First-principles data

| formula | symmetry | system | method | remark | result | experiment |
|---|---|---|---|---|---|---|
| ordered W0.5Mo0.5S2 | R3m | ε_biax = +3% in the (0001) plane | DFT (LDA) | doubtful: the gap is so narrow that the bands may be inverted | CBM effective mass 0.58 m_e | - |
| ScSbSTe2 | Cm | - | DFT-PBEsol | - | mean bond length between the Sc site and its 6 nearest neighbours 2.822 Å | - |
| TaN | P-6m2 | on the lattice of WN | DFT (LDA) | - | density of states within about 0.2 eV of the Fermi energy 0.033 states/eV per atom | - |
| PdPtFe2 | Cmmm | - | EAM (force field) | - | atomic volume 13.0 Å³ per atom | - |
| SnTi2Sr3O9 | P4/mmm | - | rigid-ion Morse (force field) | - | elastic stiffness constant C44 110.4 GPa; isotropic Poisson ratio (VRH) 0.254; longitudinal acoustic velocity (polycrystalline average) 7.291 km/s; polycrystalline shear wave velocity 4.186 km/s; Debye temperature from elastic constants 595.7 K | - |
| InGaSSe | R3m | - | PBE+D3(BJ) | - | mh* (harmonic average over directions) 0.246 m_e; Voigt–Reuss–Hill shear modulus 18.35 GPa; VRH Young's modulus 45.85 GPa; elastic stiffness constant C11 83.57 GPa; elastic stiffness constant C12 23.85 GPa | - |
| monoclinic lithium metazirconate | - | - | RPBE | doubtful | mh* (harmonic average over directions) 1.529 m_e | - |
| elemental silver (Ag) | R-3m | +1.5% [1-100] uniaxial strain | EAM (force field) | - | atomic volume 17.2 Å³ per atom | unstrained Ag (Fm-3m): volume 16.87 Å³/atom (diffraction) |